First-principles data

Within r2SCAN meta-GGA, Ag2 Ge1 Hg1 O1 S1 Te2 [P1] (remark: doubtful: it relaxed to a cell whose proportions differ from the given one's by over 8%) is found to have a K_0 of 38 GPa.
Hf1 Ni3 Pt3 Ti1 [Fmmm] was studied in r2SCAN meta-GGA (remark: doubtful: the average over energy may be far from the value at the Fermi level itself, and can even change the other way), where its electronic density of states near the Fermi level (within about 0.4 eV) equals 0.459 states/eV per atom.
As4 Br4 S1 Se3 [Cm] was studied in HSE06+D3, where its volume per atom equals 27.6 Å3/atom.
The (10-11) surface of BaMg2P2O8 [P-3] (8.0 Å film) was studied in HISS, where its electron affinity equals 1.25 eV.
Mg2 Pd3 Sn3 [P6_3/mcm] was studied in SevenNet-0 (machine-learned potential), where its G_Hill equals 19.24 GPa, its E_VRH equals 53.70 GPa, its C11 equals 124.1 GPa, its C12 equals 83.80 GPa, its C13 equals 59.27 GPa and its C33 equals 122.2 GPa.
Within r2SCAN meta-GGA, Ba1 O6 Sc2 Sr2(101) [I4/mmm] (12.0 Å thick layer) is found to have an IP of 4.54 eV.
Al2 Ca1 Zn2(100) [I4/mmm] (6.1 Å thick layer) was studied in HISS, where its work function equals 3.81 eV.
Measurements on Ca1 Li1 Sb1 (Pnma) find a = 7.643, b = 4.632, c = 8.292 Å (on the paper's own axes). Within GGA-PBEsol, Ca1 Li1 Sb1 [Pnma] is found to have a cell length a of 7.562 Å, a lattice parameter b of 4.604 Å, a unit-cell edge length c of 8.215 Å, a calculated density of 3.919 g/cc, an average nearest-neighbor distance ⟨d_NN⟩ of 2.900 Å and a min. internuclear distance of 2.763 Å.
Within r2SCAN+SOC, Ga1 Zn1 Zr4(101) [P4/mcc] (4.1 Å thick layer) (remark: doubtful: it includes the strain energy of another functional's geometry) is found to have a surface formation energy of 1.73 J/m^2.
Within GGA-PBEsol, S1 Sc1(11-20) [P6_3/mmc] (3.6 Å thick layer) is found to have an electronic density of states near the Fermi level (within about 0.4 eV) of 0.638 states/eV per atom.
Al3 Ga1 La2 Y2 [P-4m2] was studied in revTPSS (remark: doubtful: it includes the strain energy of another functional's geometry), where its heat of formation equals -0.44 eV per atom.
Ir1 Mn1 Nb1 Ru1 [F-43m] was studied in GGA-PBEsol, where its lowest zone-center optical phonon frequency (negative if imaginary) equals 176.1 cm⁻¹.
Within GGA-PBEsol, AgCuFe2O4 [P-6m2] (remark: doubtful: it relaxed to a cell whose proportions differ from the given one's by over 8%) is found to have an electronic density of states near the Fermi level (within about 0.4 eV) of 0.645 states/eV per atom, a spin polarization near the Fermi level of -83.32 % and a largest on-site spin moment of 0.980 μB.
Within r2SCAN meta-GGA, Ir1 Pt2(10-10) [P-3m1] (16.7 Å thick layer) is found to have an electronic density of states near the Fermi level (within about 0.2 eV) of 1.375 states/eV per atom.
Within DFT-LDA, hexagonal YH3O3(10-10) (10.8 Å thick layer) (remark: doubtful: the cell isn't fully relaxed) is found to have an electron affinity of 1.81 eV.
The (11-20) surface of BaGa5 [P6/mmm] (9.1 Å film) was studied in BEEF-vdW (remark: doubtful: it includes the strain energy of another functional's geometry), where its surface formation energy equals 0.51 J/m^2.
Within GGA-PBEsol, Ta incorporated on the W sublattice (TaW) (site 1 of 2) in ordered W0.8Mo0.2C [P-6m2] (1 in every 16 substituted) is found to have an electronic density of states near the Fermi level (within about 0.4 eV) of 0.209 states/eV per atom.
Within GGA-PBEsol, O2 Ti5(001) [C2/c] (13.4 Å thick layer) is found to have a surface formation energy of 2.28 J/m^2.
Within mBEEF, F1 H1 K2(10-10) [R-3m] (6.7 Å thick layer) is found to have an electron affinity of 1.49 eV.
A freestanding sheet of Al1 Ga3 In4 S6 Se2 was studied in HSE06@PBE, where its IP equals 6.65 eV.
Within r2SCAN meta-GGA, the (101) surface of Pt4AgCu5 [P4/mmm] (5.4 Å film) is found to have an average nearest-neighbor distance ⟨d_NN⟩ of 2.553 Å, a film thickness (nucleus to nucleus) of 5.025 Å and a min. internuclear distance of 2.466 Å.
A neutral vacancy on the Pt sublattice (VPt) (next to 4 Nb and 8 Pt) in Nb1 Pd2 Pt5 [I4/mmm] (32-site supercell) was studied in OFR2, where its electronic density of states near the Fermi level (within about 0.4 eV) equals 0.780 states/eV per atom.
Within GGA-PBEsol, a neutral vacancy on the Zr sublattice (VZr) (13-fold site) in Mg1 Pt1 Zr2 [P4mm] (32-atom host supercell, chemical potentials taken from the elemental phases) is found to have a formation enthalpy of 3.45 eV.
Within OFR2, a neutral Mg-on-Cu antisite in Mg3PdCu [Cmcm] (30-atom cell) is found to have an electronic density of states near the Fermi level (within about 0.4 eV) of 0.325 states/eV per atom.